compound	space group	system	theory	remark	result	experiment
LaRuGeSi	P21/m	-	PBEsol+DMFT	-	max. long-lived d moment (PM state) 0.035 Bohr magnetons; max. instantaneous d moment 1.444 Bohr magnetons; mass enhancement m*/m 1.049	-
hexagonal copper(I) ferrite (CuFeO2)	P63/mmc	up-up-down-down spin configuration	PBEsol	-	largest local magnetic moment (spin contribution) 1.016 Bohr magnetons; ΔE vs. the FM-start solution 3.991 meV per Fe atom; D(E) averaged from about 0.4 eV below to about 0.4 eV above E_F 0.628 states/eV per atom	CuFeO2 (R-3m): ordered moment 4.4 μB (for Fe, by neutron diffraction)
tetragonal Ta1 Zn3	I4/mmm	-	vdW-DF-cx	-	D(E) averaged from about 0.2 eV below to about 0.2 eV above E_F 0.647 states/eV per atom	-
orthorhombic Ge2 Si2 Ta1 Ti1	F222	-	r2SCAN+SOC	-	D(E) averaged from about 0.2 eV below to about 0.2 eV above E_F 0.282 states/eV per atom	-
ScMnPt2	P4/mmm	-3.6% biaxial strain in the (001) plane	LDA	-	total magnetic moment per atom 0.92 Bohr magnetons per atom	-
Zr2I5Br	Amm2	-	r2SCAN+D3(BJ)	-	E_f -1.46 eV atom⁻¹	-
cubic Lu4 N1 O3	Pm-3m	-	r2SCAN+rVV10	-	average volume per atom 12.8 Å³ per atom	-
cubic Hf5 N8 Sn1	F-43m	-	PBEsol	doubtful	ε_∞ (isotropic average) 9.114; directionally averaged long-wavelength refractive index 3.019	-